DFT results

HfGe4SiN8 (C2/m), -2.25% uniaxial strain along [001]
functional: DFT-PBEsol
longest N bond length in the first coordination shell: 2.112 Å
mean ε_trans: 0.503 %

Hf₃Zr₃Si₂O₁₆ (C2)
functional: DFT-PBE
crystal density: 7.132 g/cm3
average nearest-neighbor distance: 1.896 Å
length of lattice vector a: 11.48 Å
lattice parameter b: 4.973 Å
lattice parameter c: 9.995 Å
conventional-cell β: 113.9 degrees

FeAl (Pm-3m), +1.6% biaxial strain in the (001) plane
functional: DFT-PBEsol
magnetic moment: 0.36 μB per atom

BaAlBO₃F₂ (P-62c)
functional: DFT-r2SCAN
theoretical smallest valence-to-conduction band gap at the same k-point: 7.346 eV
experiment: optical gap 7.52 eV (UV absorption edge)

BaSrHf₂O₆ (I-42m)
functional: DFT-r2SCAN
electron effective mass: 0.64 mₑ

GaB₃N₃P (Cm)
functional: PBE0@PBE
theoretical smallest valence-to-conduction band gap at the same k-point: 3.201 eV

K₃TaNb₂O₉ (Cm), biaxially strained by +3% in the (001) plane
functional: DFT-PBEsol
electron effective mass: 0.54 mₑ

Pt₅Ni₃Ge₂Si₆ (Pm)
functional: PET-OMat-S (machine-learned potential)
remark: without LO-TO splitting
maximum zone-center phonon frequency (no LO-TO splitting): 407 cm-1

NbC (P-6m2)
functional: DFT-PBEsol
K_0: 287 GPa
experiment: NbC (Fm-3m): bulk modulus 296 GPa

ScInN₂ (P3m1)
functional: PET-OMat-S (machine-learned potential)
K_0: 128 GPa

Rb₂Sn₂O₅ (P4/mmm), -1.2% uniaxial deformation along [100]
functional: DFT-PBE
theoretical bandgap: 0.00 eV

rutile VO2 (P42/mnm), at 3 GPa
functional: PBE+U
N(E) within ~0.2 eV of E_F: 0.556 states/eV per atom
spin polarisation in the vicinity of the Fermi level: 100 %
largest single-site spin moment (m_max): 1.123 μ_B